Q: What does HSE06 give for Bi2OSe2 [P4/nmm, tetragonal]?
A: The computed Eg^dir is 1.16 eV.

Q: What does HSE06 give for KYP2O7 [Cmcm, orthorhombic]?
A: The computed Eg^dir is 7.11 eV and the computed SOC-corrected band gap is 7.11 eV.

Task: estimate the r2SCAN+rVV10 result for Cd5Se4S [P3m1, trigonal].
Answer: computed Eg^dir 1.07 eV

Q: What does HSE06 give for BaWTeO5F2 [P21/c]?
A: The computed Eg^dir is 4.55 eV.

Task: estimate the HSE06 result for Hg2W2O7 [P2/c, monoclinic].
Answer: computed Eg^dir 3.61 eV

Task: estimate the HSE06 result for thiogallate-type CdAl2Se4.
Answer: computed Eg^dir 3.13 eV and computed SOC-corrected band gap 3.00 eV
As measured, it has a band gap of 3.07 eV (single crystal, 85 K, transmittance and reflectance).

Task: estimate the HSE06 result for Zn2SnSiN4 [Pmn21, orthorhombic].
Answer: computed Eg^dir 2.59 eV and crystal density 5.90 g/cm³

Q: What does HSE06 give for AgPtAsS2 [Cmc21, orthorhombic]?
A: The computed Eg^dir is 1.14 eV and the computed SOC-corrected band gap is 0.69 eV.